Calculated properties

1. L12-ordered CoPt₃, uniaxial strain ∥ [001]: +1%: MEAM (force field) volume 14.4 Å³/atom; vs experiment: unstrained CoPt3 (Pm-3m): volume = 14.06 Å³/atom (diffraction)
2. TaNb₂W₄Mo (space group No. 166): PBEsol volume 16.2 Å³/atom
3. AuIn₂ (space group No. 62), (100) in-plane biaxial strain of -1.6%: PET-OMat-S (machine-learned potential) volume 23.4 Å³/atom; vs experiment: unstrained AuIn2 (Fm-3m): volume = 22.91 Å³/atom (diffraction)
4. CaTiIrAl (space group P4/nmm): PET-OMAD-S (machine-learned potential) volume 16.9 Å³/atom
5. IrBO₃ (space group No. 167): PET-OMAD-S (machine-learned potential) volume 9.1 Å³/atom
6. C3H5AuFAs (space group P21/m): r²SCAN+D4+SOC volume 9.6 Å³/atom
7. HfPdNi2Si4 (space group Pm), -2.4% uniaxial strain along [001]: PET-OMat-S (machine-learned potential) volume 13.9 Å³/atom
8. MgCdPbHgSe₄ (space group No. 82), P = 1.5 GPa: vdW-DF2 volume 32.8 Å³/atom
9. C₇H₃F₂Sb (space group No. 11): r²SCAN+D3(BJ) volume 12.8 Å³/atom
10. Sc₃In₅ (space group No. 65): BEEF-vdW volume 23.3 Å³/atom
11. Ta₄Nb₃W (space group No. 123), uniaxial strain ∥ [100]: +1.6%: PBEsol volume 17.4 Å³/atom
12. Ba₅YC₆ (space group No. 12): MACE-MPA-0 (machine-learned potential) volume 24.6 Å³/atom
13. MoCo₂NiSi₅ (space group No. 8), uniaxial strain ∥ [001]: +1%: MACE-MPA-0 (machine-learned potential) volume 13.7 Å³/atom
14. Y₄AlS₃ (space group No. 139): PBEsol volume 21.8 Å³/atom
15. Nb₂CSTe (space group No. 156): r²SCAN+D3(BJ) volume 17.5 Å³/atom
16. Pb₂La₂ZnW₂O₁₂ (space group No. 148): PBEsol volume 12.9 Å³/atom
17. triclinic CaGe₂O₅, (010) in-plane biaxial strain of +2%: rigid-ion Morse (force field) volume 12.2 Å³/atom; vs experiment: unstrained CaGe2O5 (P-1): volume = 11.35 Å³/atom (diffraction)
18. HfOSe (space group P4/nmm), -0.75% biaxial strain in the (110) plane: PBEsol volume 14.1 Å³/atom
19. MgB₄ (magnesium tetraboride) (space group No. 62), (100) in-plane biaxial strain of -1.2%: SevenNet-0 (machine-learned potential) volume 8.8 Å³/atom; vs experiment: unstrained MgB4 (Pnma): volume = 9.04 Å³/atom (diffraction)
20. Li₃TaO₄ (lithium orthotantalate) (space group No. 31), P = 2.5 GPa: r2SCAN volume 10.2 Å³/atom; vs experiment: Li3TaO4 (C2/c) at ambient pressure: volume = 9.43 Å³/atom (293 K, diffraction)
21. LiLuNiGe (space group F-43m): optB86b-vdW volume 14.8 Å³/atom
22. W₃MoS₆Se₂ (space group No. 156): rVV10 volume 19.2 Å³/atom
23. Ba2Au4Zn3Ga (space group P-4m2): MACE-MPA-0 (machine-learned potential) volume 23.5 Å³/atom
24. Ta₃Pd₂PtIn₃ (space group No. 189): r²SCAN+rVV10 volume 17.5 Å³/atom